First-principles data

When hexagonal perovskite Ba5Ta4O15 (+0.8% uniaxial strain along [1-100]) is calculated with r2SCAN (remark: without LO-TO splitting), the ω_max(Γ) is 861 1/cm. We ran HSE06 on SrLaKSSe2 in Cmcm (remark: without LO-TO splitting) and found that its ω_max(Γ) is 248 1/cm. We ran PET-OMat-S (machine-learned potential) on HfAg2 in P4/nmm (at 2.5 GPa) (remark: without LO-TO splitting) and found that its ω_max(Γ) is 160 1/cm. We ran MACE-MPA-0 (machine-learned potential) on YbPdAg4 in F-43m (remark: without LO-TO splitting) and found that its ω_max(Γ) is 239 1/cm. We ran PBEsol on InWN3 in No. 11 (remark: without LO-TO splitting) and found that its ω_max(Γ) is 925 1/cm. We ran r2SCAN on rhombohedral Al4C3 in R-3m (-1.2% uniaxial strain along [11-20]) (remark: without LO-TO splitting) and found that its ω_max(Γ) is 885 1/cm. In experiments on unstrained Al4C3 (R-3m), the highest zone-centre phonon is 864.4 cm⁻¹ (powder, Raman). When Sc4RhPd3 in P4/mmm is calculated with MACE-MPA-0 (machine-learned potential) (remark: without LO-TO splitting), the ω_max(Γ) is 229 1/cm. We ran HSE06 on CuSn2 in I4/mcm (remark: without LO-TO splitting) and found that its ω_max(Γ) is 137 1/cm. We ran PBEsol on In4BAs5 in No. 82 (remark: without LO-TO splitting) and found that its ω_max(Γ) is 542 1/cm. We ran HSE06+D3(BJ) on Sn3SeS5 in R3 (-0.75% uniaxial strain along [11-20]) (remark: without LO-TO splitting) and found that its ω_max(Γ) is 349 1/cm. We ran PET-MAD-S 1.6+D3(BJ) (machine-learned potential) on K3RbBr4 in Cmmm (remark: without LO-TO splitting) and found that its ω_max(Γ) is 142 1/cm. When cubic Tl2SiF6 in No. 225 is calculated with PBEsol (remark: without LO-TO splitting), the ω_max(Γ) is 704 1/cm. In the lab, it shows a highest zone-centre phonon of 690 cm⁻¹ (powder, ATR infrared spectroscopy).